Formula & Space group & System & Method & Remark & Result & expt. \\
\hline
bismuth orthoniobate & P-1 & - & HSE06 & - & calculated minimum direct band gap 3.83 eV & optical gap 3.36 eV (at an unstated temperature, by diffuse reflectance, on a polycrystal) \\
Sb2AsS2 & C2/m & - & HSE06 & - & calculated minimum direct band gap 0.88 eV & - \\
beta-TeO2 & Pbca & - & HSE06 & - & magnetic moment per atom 0.0 μB per atom & - \\
Ca5MgMn11BeP12 & P1 & (001) surface & r2SCAN & may be polar & surface energy 1.5 J/m² & - \\
RhIr4 & I4/m & - & PBEsol & - & density 20.79 g/cm^3; energy relative to competing phases 0 meV per atom; DOS at EF 1.00 per eV per atom & - \\
Cs2Mo3Te4 & Pm-3m & - & r2SCAN & - & bulk elastic modulus 16 GPa & - \\
CsCl-type TaMo (211) & - & - & r2SCAN & - & work function Φ 4.0 eV & - \\
C4N4S3 (011) & Pbcn & - & r2SCAN+rVV10 & - & surface energy 0.2 J/m² & - \\